DFT results

GeO4Si (I-4), +2.4% biaxial strain in the (110) plane / DFT-r2SCAN / volume 15.9 Å³/atom
BInPSb (P3m1) / DFT-PBEsol / volume 19.9 Å³/atom
Ni / DFT-r2SCAN / volume 10.5 Å³/atom [lab value: volume 10.94 Å³/atom (293 K, diffraction)]
BiCaPZn2 (Pmmm) / DFT-PBE / volume 24.2 Å³/atom
sinoite (N2OSi2), -1.2% biaxial strain in the (001) plane / PET-OMat-S (machine-learned potential) / volume 11.9 Å³/atom [lab value: unstrained N2OSi2 (Cmc21): volume 11.70 Å³/atom (diffraction)]
AlAs3Ga2 (P3m1) / DFT-r2SCAN / volume 22.8 Å³/atom
Cu3Ir2Ni (P-3m1) / DFT-PBE / volume 12.9 Å³/atom
O8TiZr3 (C222) / DFT-PBEsol / volume 13.5 Å³/atom
Ru3Co (P-6m2), -2% biaxial strain in the (0001) plane / PET-OMat-S (machine-learned potential) / volume 12.7 Å³/atom
NiSi4Ti (Amm2) / MACE-MPA-0 (machine-learned potential) / volume 13.0 Å³/atom
Ge3Si7 (Imm2) / DFT-r2SCAN / volume 20.8 Å³/atom
BLuRh3 (Pm-3m) / SevenNet-l3i5 (machine-learned potential) / volume 14.6 Å³/atom [lab value: volume 13.99 Å³/atom (diffraction)]
BiBr3 (P-31m) / r2SCAN+rVV10 / volume 35.0 Å³/atom [lab value: BiBr3 (C2/m): volume 36.37 Å³/atom (diffraction)]
CMoTi (P3m1), +0.5% uniaxial strain along [0001] / DFT-PBEsol / volume 12.3 Å³/atom
AlGa5N6 (R3), -1% uniaxial strain along [0001] / DFT-PBEsol / volume 11.2 Å³/atom
BiBr6Cs2Li (Fm-3m), -1% uniaxial strain along [111] / PBE+D3 / volume 35.4 Å³/atom
Mg2O3Zn (P-3m1), -1.5% uniaxial strain along [0001] / DFT-r2SCAN / volume 9.4 Å³/atom
As2GaIn2N (P3m1) / PET-OMat-S (machine-learned potential) / volume 22.8 Å³/atom
Cu2FeSn (Amm2) / SevenNet-0 (machine-learned potential) / volume 14.2 Å³/atom
rock-salt RbBr (Fm-3m), at 0.5 GPa / DFT-r2SCAN / volume 40.2 Å³/atom [lab value: RbBr (Fm-3m) at ambient pressure: volume 40.65 Å³/atom (diffraction)]
B7Eu3V (Cmcm) / PBE+U / volume 12.8 Å³/atom
beta-N4Si3 (P6_3/m), -1.5% biaxial strain in the (0001) plane / DFT-PBE / volume 10.4 Å³/atom [lab value: unstrained N4Si3 (P63/m): volume 10.39 Å³/atom (200 K, diffraction)]
GeNi8Si7 (Cm), -1.5% biaxial strain in the (001) plane / DFT-PBEsol / volume 11.8 Å³/atom
HfN4NbTi2 (P2/m) / DFT-PBE / volume 10.4 Å³/atom